Formula	Symmetry	Case	measured	Functional	Remark	Result
MgB2C2	Cmce	-	-	r²SCAN+rVV10	-	shear modulus G 113 GPa; Young's modulus 276 GPa
LaSn	Cmcm	-	-	a learned potential	-	lowest two-atom swap energy from a machine-learned potential (MLIP-relaxed cells, no DFT relaxation) 4.10 eV; ΔE of the lowest-energy other atomic arrangement vs. the reference crystal by machine-learning force field (minimal cells, or any cell if clearly more stable than the reference, MLFF-relaxed and not DFT-relaxed) 237 meV per atom
K2LiGdH6	Fm-3m	-	-	PBEsol ΔSCF, scaled to measurement	in a strongly distorted host	est. first 4f-to-5d transition energy of Ce(III) in absorption 2.16 eV
LiLa2RuO6	P21/c	ion: Cu, by: interstitial, directions: 1	-	HSE06 (on a learned potential's structures, which DFT didn't relax again where its forces were small, with any size correction from that potential's own relaxations, and in HSE06's lattice)	-	copper interstitial migration energy along the most favorable pathway (HSE06) 1.18 eV
Co7Ge2	P21/m	(1 0 0) surface	-	DFT (r2SCAN)	-	surface energy per unit area 1.60 J m⁻²
Sc2C3	I4/mmm	-	-	DFT (r2SCAN)	-	shear modulus G 64 GPa; Young's modulus 167 GPa
Y6ScZr3Pt6	P312	-	-	DFT (r2SCAN)	-	volume 22.2 Å³/atom
PbLaBi4OSe8	Cm	(0 0 1) surface	-	DFT (r2SCAN)	on the first side of (001), O next to La, H to O	r2SCAN final-state (FS) energy of H2O split into neighbouring adsorbates -0.51 eV
dicesium oxalate (Cs2C2O4)	Pbam	(1 1 1) surface	-	r²SCAN+rVV10	-	surface energy per unit area 0.29 J m⁻²
smithite (AgAsS2)	C2/c	-	density = 4.88 g/cm³ (smithite)	r²SCAN+rVV10	-	crystal density 4.50 g/cc; E_hull (compound itself excluded from the hull) 56 meV per atom; E_coh 3.22 eV atom⁻¹
PrB2C2	P4/mbm	-	-	DFT (r2SCAN)	-	ΔHf -0.48 eV atom⁻¹
TiNbAl2	I4/mmm	-	-	DFT (r2SCAN)	-	volume 16.3 Å³/atom
Fe8AuAl	R3m	-	-	DFT (r2SCAN)	-	maximum local magnetic moment 2.92 μ_B; saturation magnetization 1.98 T; Fermi-level spin polarization magnitude 37 %; energy of the lowest non-ferromagnetic order relative to the ferromagnetic state 19 meV per magnetic atom
ScNiB2	Cmcm	-	-	DFT (r2SCAN)	-	ΔHf -0.71 eV atom⁻¹
Rb3Nd3SeS5	P63	(0001) surface	-	DFT (r2SCAN)	-	surface energy per unit area 0.44 J m⁻²
Ba3Sr2Sn4O13	P4/mmm	-	-	r²SCAN+rVV10	-	net magnetic moment μ 0.00 Bohr magnetons per atom
Rb2TeCl2F4	P-1	-	-	DFT (r2SCAN)	-	crystal density 3.35 g/cc; E_hull (compound itself excluded from the hull) 24 meV per atom; E_coh 3.37 eV atom⁻¹
Rb4SiO4	I-4	-	-	r²SCANh	-	calculated E_gap 3.60 eV
VRh2Al4	I4/mmm	-	-	DFT (r2SCAN)	-	volume 14.0 Å³/atom
Fe6RuPd	P4mm	-	-	DFT (r2SCAN)	-	shear modulus G 66 GPa; Young's modulus 178 GPa
CsNaTa26Bi4	P4mm	-	-	r²SCAN+rVV10	-	crystal density 14.43 g/cc; E_hull (compound itself excluded from the hull) 57 meV per atom; E_coh 7.16 eV atom⁻¹; total DOS at the Fermi energy 0.98 per eV per atom
MgZr3CN3	Pm-3m	-	-	DFT (r2SCAN)	-	bulk modulus B 235 GPa
SmBiO3	Ibca	no spin	-	DFT (r2SCAN)	-	crystal density 8.08 g/cc
LaNi2Zn3	P6/mmm	(30-31) surface, no spin	-	DFT (r2SCAN)	-	surface energy per unit area 1.27 J m⁻²
K2CdH4	Pnma	-	-	HSEsol	-	net magnetic moment μ 0.00 Bohr magnetons per atom
Sc2TiFe5Co	P-3m1	-	-	DFT (r2SCAN)	-	net magnetic moment μ 1.11 Bohr magnetons per atom
Ba2Mg17	R-3m	-	-	DFT (r2SCAN)	-	ΔHf -0.07 eV atom⁻¹
strontium scandate (SrSc2O4)	Cmcm	-	-	the study of doping limits (r²SCAN, against HSE06's band edges)	-	n-type doping limit below the conduction band minimum -0.80 eV; E_pin(p-type) − E_VBM 0.72 eV
SrMn4(PO4)6	R-3	-	-	r²SCAN+U	-	bulk modulus B 77 GPa
beryllium silicon nitride (BeSiN2)	P212121	-	-	hybrid DFT (HSE06)	-	calculated E_gap 6.95 eV
Sn3Nb7O20	C2/c	-	-	DFT (r2SCAN)	the magnetic order is undecided	maximum local magnetic moment 0.27 μ_B; saturation magnetization 0.03 T; Fermi-level spin polarization magnitude 56 %
Rb2VSe3	Fmmm	(1 3 1) surface	-	r²SCAN+rVV10	-	surface energy per unit area 0.23 J m⁻²